First-principles data

trigonal BaCrO8P2 (space group P-3) by DFT-HSE06 -> calculated direct gap Eg^dir 2.15 eV
rhombohedral BaNa2Sn2Sr2 (space group R-3m) by DFT-HSE06 -> calculated direct gap Eg^dir 0.94 eV, calculated SOC-corrected band gap 0.50 eV, calculated Eg^dir (with SOC) 0.88 eV
RbNa2MnBr6 (space group P1) by DFT-HSE06 -> calculated direct gap Eg^dir 1.09 eV
monoclinic CsHfRbTe3 (space group C2/c) by r²SCAN+rVV10 -> calculated direct gap Eg^dir 1.54 eV, calculated SOC-corrected band gap 1.35 eV
rhombohedral barium hexachloroplatinate (BaPtCl6) (space group R-3m) by DFT-HSE06 -> calculated direct gap Eg^dir 2.72 eV, calculated SOC-corrected band gap 2.74 eV, calculated Eg^dir (with SOC) 2.74 eV
monoclinic Np2S6Tl3U (space group C2/m) by DFT-HSE06 -> calculated direct gap Eg^dir 1.14 eV
tetragonal AsBrCa4S2 (space group I4/mmm) by DFT-HSE06 -> calculated direct gap Eg^dir 2.21 eV, calculated SOC-corrected band gap 2.08 eV
FeOF (space group Pmn21) by DFT-HSE06 -> calculated direct gap Eg^dir 3.99 eV
trigonal Br6IrKLi (space group P-31c) by DFT-HSE06 -> calculated direct gap Eg^dir 1.04 eV
orthorhombic Br3FLi4 (space group Pmn2_1) by DFT-HSE06 -> calculated direct gap Eg^dir 6.03 eV, calculated SOC-corrected band gap 5.84 eV, calculated Eg^dir (with SOC) 5.89 eV
double perovskite Ca2MnO6W by DFT-HSE06 -> calculated direct gap Eg^dir 3.07 eV, calculated SOC-corrected band gap 2.98 eV
Ca3Mn3(AsO4)4 (space group P21/c) by DFT-HSE06 -> calculated direct gap Eg^dir 3.85 eV
trigonal CoO6PuZn (space group P-31c) by DFT-HSE06 -> calculated direct gap Eg^dir 2.39 eV
SrBO2(OH) (space group P21/c) by DFT-HSE06 -> calculated direct gap Eg^dir 6.23 eV, calculated SOC-corrected band gap 6.23 eV
rhombohedral AuIrTe2 (space group R-3m) by DFT-HSE06 -> calculated direct gap Eg^dir 1.94 eV, calculated SOC-corrected band gap 0.34 eV, calculated Eg^dir (with SOC) 1.76 eV
tetragonal Ba2F8PuTl (space group I-4m2) by DFT-HSE06 -> calculated direct gap Eg^dir 3.66 eV
monoclinic KO4Pu (space group C2/c) by DFT-HSE06 -> calculated direct gap Eg^dir 3.29 eV
orthorhombic CoCsF6In (space group Imma) by DFT-HSE06 -> calculated direct gap Eg^dir 3.72 eV
K2PtCl6-type rubidium hexachlorotellurate by DFT-HSE06 -> calculated direct gap Eg^dir 3.45 eV, calculated SOC-corrected band gap 3.06 eV, calculated Eg^dir (with SOC) 3.34 eV [expt.: optical gap = 2.38 eV (300 K, diffuse reflectance)]
trigonal AtBrGe (space group P3m1) by DFT-HSE06 -> calculated direct gap Eg^dir 2.39 eV, calculated SOC-corrected band gap 1.78 eV, calculated Eg^dir (with SOC) 1.82 eV
monoclinic F5GaIn2 (space group C2/c) by GW (G₀W₀@r²SCAN) -> calculated direct gap Eg^dir 4.41 eV, quasiparticle renormalization factor Z at the VBM 0.79, Z_CBM 0.81, calculated SOC-corrected band gap 4.14 eV, calculated Eg^dir (with SOC) 4.40 eV
monoclinic Ho2N4PmSm (space group P2/m) by DFT-r2SCAN (remark: 4f levels left out) -> calculated direct gap Eg^dir 0.24 eV
monoclinic Cu2Ga2Se3Te (space group C2) by DFT-HSE06 -> calculated direct gap Eg^dir 1.29 eV, calculated SOC-corrected band gap 1.19 eV, calculated Eg^dir (with SOC) 1.19 eV
rhombohedral AtCsF2 (space group R-3m) by DFT-HSE06 -> calculated direct gap Eg^dir 3.27 eV, calculated SOC-corrected band gap 2.62 eV, calculated Eg^dir (with SOC) 2.64 eV
EuBiW2O9 (space group Pnma) by DFT-HSE06 -> calculated direct gap Eg^dir 2.78 eV
trigonal AgF6IrMg (space group P-31c) by DFT-HSE06 -> calculated direct gap Eg^dir 4.05 eV, calculated SOC-corrected band gap 3.70 eV, calculated Eg^dir (with SOC) 3.70 eV
LaCeO2Cl2 (space group P4mm) by r²SCAN+U -> calculated direct gap Eg^dir 1.51 eV
monoclinic Cs2Ge2S5 (space group C2/c) by DFT-HSE06 -> calculated direct gap Eg^dir 3.69 eV, calculated SOC-corrected band gap 3.68 eV
C20H13N3S (space group P-1) by DFT-HSE06 -> calculated direct gap Eg^dir 3.17 eV, calculated SOC-corrected band gap 3.18 eV
tetragonal BeLi2Se4Si (space group I-4) by DFT-HSE06 -> calculated direct gap Eg^dir 3.58 eV, calculated SOC-corrected band gap 3.51 eV
CeY2PuO8 (space group Pmmm) by DFT-HSE06 -> calculated direct gap Eg^dir 1.62 eV
mazorite (barium phosphate) by GW (G₀W₀@r²SCAN) -> calculated direct gap Eg^dir 8.32 eV, quasiparticle renormalization factor Z at the VBM 0.80, Z_CBM 0.86, calculated SOC-corrected band gap 8.27 eV, calculated Eg^dir (with SOC) 8.31 eV